DFT results

compound & space group & case & measured & theory & remark & highest-frequency Γ mode without LO–TO splitting [cm-1] \\
\hline
HfTi2CN2 & P3m1 & - & - & PET-OMAD-S (machine-learned potential) & without LO-TO splitting & 653 \\
Cr3Ge & Pm-3n & on the lattice of Cr3Si & - & PBEsol & without LO-TO splitting & 357 \\
pyrite-type magnesium fluoride & - & external pressure of 5 GPa & MgF2 (P42/mnm) at ambient pressure: highest zone-centre phonon = 515 cm⁻¹ (polarized Raman scattering at room temperature) & PBEsol & without LO-TO splitting & 488 \\
CaCdPF & P4/nmm, No. 129 & - & - & PBE & without LO-TO splitting & 311 \\
LuIn$_{3}$ & Pm-3m, No. 221 & - & - & PBEsol & without LO-TO splitting & 143 \\
Co$_{3}$Mn & Pm-3m, No. 221 & - & - & PET-OMat-S (machine-learned potential) & without LO-TO splitting & 266 \\
rocksalt sodium bromide & - & - & NaBr (Fm-3m): highest zone-centre phonon = 135 cm⁻¹ (film, far-infrared transmission) & PBE+SOC & without LO-TO splitting & 139 \\
InGaPSb & P3m1, No. 156 & (0001) biaxial strain, ε$_{∥}$ = +2%, ε$_{⊥}$ = 0 & - & PET-MAD-S 1.6 (machine-learned potential) & without LO-TO splitting & 297 \\
Ag$_{3}$CuI$_{4}$ & R-3m, No. 166 & - & - & GFN1-xTB (tight binding) & without LO-TO splitting & 130 \\
BeBrCl & Pbam & -2% uniaxial strain along [001] & - & PBE+D3(BJ) & without LO-TO splitting & 661 \\
La2ScAlO6 & P4/mmm & - & - & PBEsol & without LO-TO splitting & 754 \\
MnFePt$_{3}$Ni$_{3}$ & P-4m2, No. 115 & - & - & SevenNet-l3i5 (machine-learned potential) & without LO-TO splitting & 269 \\
Ni$_{2}$FeSi & Fm-3m, No. 225 & lattice fixed to that of Ru$_{2}$FeSi & - & MACE-MPA-0 (machine-learned potential) & without LO-TO splitting & 193 \\
In$_{8}$P$_{3}$As$_{5}$ & Pm, No. 6 & - & - & GFN1-xTB (tight binding) & without LO-TO splitting & 338 \\
BaSb2O6 & P-31m & +1.2% biaxial strain in the (0001) plane & - & CHGNet 0.3.0 (machine-learned potential) & without LO-TO splitting & 564 \\
CuCoAl$_{2}$ & P4/mmm, No. 123 & - & - & PBE & without LO-TO splitting & 359 \\
InGaAl5As7 & Cm & - & - & PET-OMat-S (machine-learned potential) & without LO-TO splitting & 357 \\
hcp copper & P6$_{3}$/mmc, No. 194 & +1% isotropic strain within the (11-20) plane & - & MACE-MPA-0 (machine-learned potential) & without LO-TO splitting & 226 \\
LuGa$_{3}$ & Pm-3m, No. 221 & +4.5% strain along the [111] axis, no transverse cell relaxation & - & BLYP & without LO-TO splitting & 149 \\
Ga$_{2}$ZnSnO$_{6}$ & P-6m2, No. 187 & - & - & MACE-MPA-0 (machine-learned potential) & without LO-TO splitting & 719 \\
cubic barium stannate & - & - & highest zone-centre phonon = 723 cm⁻¹ (cubic perovskite, single crystal, LO3 mode, flux-grown, far-IR spectroscopy) & rSCAN & without LO-TO splitting & 617 \\
CHf$_{2}$MoN$_{2}$ & #156 & - & - & PET-MAD-S 1.6 (machine-learned potential) & without LO-TO splitting & 665 \\
NbSnS$_{4}$ & P-6m2, No. 187 & - & - & LDA & without LO-TO splitting & 368 \\
InAlPAs & Pmm2, No. 25 & - & - & PET-MAD-S 1.6 (machine-learned potential) & without LO-TO splitting & 393 \\